At the r²SCAN level, SnInAg10 [C2/m, #12] shows a volume of 18.1 Å³/atom. At the r²SCAN level, Ca2K2I5Br [Amm2, #38] shows a hole effective mass mh* harmonically averaged over directions of 1.009 mₑ, a highest Γ-point phonon frequency of the simulation cell of 195.9 cm^-1 and a KCaBr3–KCaI3 mixing energy (Cmcm endmembers as reference) of -1.890 meV per atom. At the GGA-PBEsol level, Al5Si [Cmmm, #65] shows an intrinsic resistivity at 300 K of 5.2 μΩ-cm. At the PET-MAD-S 1.6 (machine-learned potential) level, ZnCdLi2P2 [R3m, #160] shows a volume of 17.2 Å³/atom. At the r²SCAN level, InRhPtMg [F-43m, #216] shows a near-Fermi-level density of states (DOS, window half-width ≈ 0.2 eV) of 0.518 states/eV per atom, a Fermi velocity averaged over the Fermi surface of 4.858 10⁵ m/s, a free-carrier plasma energy averaged over all directions of 5.404 eV and a direction-averaged ρλ of 11.21 10⁻¹⁶ Ω m². At the DD-RSH-CAM level, SrSnH6 [Fm-3m] shows a calculated band gap of 4.20 eV. According to PET-OMAD-S (machine-learned potential), YZnCuSi2 [I-4m2] has a frequency of the lowest Γ-point optical mode (negative values denote imaginary frequencies) of 68.13 cm^-1. According to r²SCAN, NbBa2LiO6 [Fm-3m, #225] has a calculated density of 5.606 g/cm3, an average nearest-neighbor distance of 2.181 Å, a cell length a of 8.230 Å and an average Nb-site bond length (6 nearest neighbors) of 1.979 Å. At the GGA-PBEsol level, CuNiMo [P-6m2, #187] (remark: without LO-TO splitting) shows a top zone-centre optical mode of 299 cm^-1. According to r²SCAN, PbSrNa2I6 [R3, #146] has a calculated density of 4.351 g/cm3, an average nearest-neighbor distance of 3.195 Å, a cell length a of 8.108 Å, a unit cell dimension c of 22.16 Å and an average I-site bond length (4 nearest neighbors) of 3.252 Å. According to vdW-DF, alpha-Ti (+1.2% (10-10) biaxial strain) has a volume of 18.1 Å³/atom. In the lab, unstrained Ti (P63/mmc) shows a volume of 17.64 Å³/atom (diffraction). At the r²SCAN level, In4LaCa [Imm2, #44] (-3% axial strain in the [100] direction) shows a frequency of the lowest Γ-point optical mode (negative values denote imaginary frequencies) of 32.97 cm^-1. According to MACE-MPA-0 (machine-learned potential), Ga2O3 [Pbcn, #60] (+0.5% (010) biaxial strain) (remark: without LO-TO splitting) has a top zone-centre optical mode of 672 cm^-1. In the lab, unstrained Ga2O3 (beta, monoclinic, C2/m) shows a highest zone-centre phonon of 767.3 cm⁻¹ (293 K, polarized micro-Raman). According to HSE, Mg2Ir2Al [Immm] has a calculated band gap of 0.00 eV. According to r²SCAN, moganite (SiO2) has a static relative permittivity of 4.4. In the lab, SiO2 (phase not stated) shows a static permittivity of 3.9. According to GGA-PBEsol, Tl4Rb3KS4 [P3m1, #156] has an elastic constant C33 of 26.73 GPa, an elastic constant C44 of 9.73 GPa, a highest Γ-point phonon frequency of the simulation cell of 217.3 cm^-1, a RbTlS–KTlS mixing energy (P3m1 endmembers as reference) of 0.431 meV per atom, a Poisson's ratio (Voigt–Reuss–Hill average) of 0.296 and a longitudinal wave velocity of the polycrystalline aggregate of 2.319 km s⁻¹. According to AM05, SnZr4C2As [P-6m2, #187] has a volume of 16.8 Å³/atom. At the GGA-PBEsol level, cubic LaAlO3 [Pm-3m] shows a volume of 10.7 Å³/atom. Experimentally, it has a volume of 11.08 Å³/atom (diffraction). According to SevenNet-l3i5 (machine-learned potential), Au2Cu2In [C2/m] has an isotropic shear modulus μ (Hill approximation) of 12.94 GPa, a polycrystalline Young's modulus (Hill) of 37.25 GPa, a Poisson's ratio (Voigt–Reuss–Hill average) of 0.439, a longitudinal wave velocity of the polycrystalline aggregate of 3.053 km s⁻¹, a polycrystalline shear wave velocity of 1.005 km s⁻¹ and a Debye temperature ΘD from the average sound velocity of 133.8 K. According to r²SCAN, ZrTi3Cu4 [P4mm] has a phonon contribution to the basal-plane electrical resistivity at 300 K of 22.00 μΩ-cm, a phonon resistivity ρph parallel to c at T = 300 K of 29.30 μΩ-cm and an electronic mean free path at T = 300 K of 5.377 nm. At the SOGGA11 level, Nb2O5 [C2/m, #12] (+0.8% axial strain in the [100] direction) (remark: doubtful: it relaxed to a cell whose proportions differ from the given one's by over 8%) shows a static relative permittivity of 52.8. In experiments on unstrained Nb2O5 (amorphous), the static permittivity is 40. At the r²SCAN level, W3V [P4/mmm] shows an elastic constant C33 of 496.9 GPa, an elastic constant C44 of 118.2 GPa, a Poisson's ratio (Voigt–Reuss–Hill average) of 0.307, a longitudinal wave velocity of the polycrystalline aggregate of 5.324 km s⁻¹, a polycrystalline shear wave velocity of 2.809 km s⁻¹ and a Debye temperature ΘD from the average sound velocity of 376.8 K. At the rVV10+U level, Ga4HgZnAg2Sm2 [C222, #21] shows a calculated band gap of 0.00 eV. According to GGA-PBEsol, WP2 [Cmc21] has a near-Fermi-level density of states (DOS, window half-width ≈ 0.2 eV) of 0.180 states/eV per atom, a free-carrier plasma energy averaged over all directions of 2.307 eV and a direction-averaged ρλ of 40.74 10⁻¹⁶ Ω m².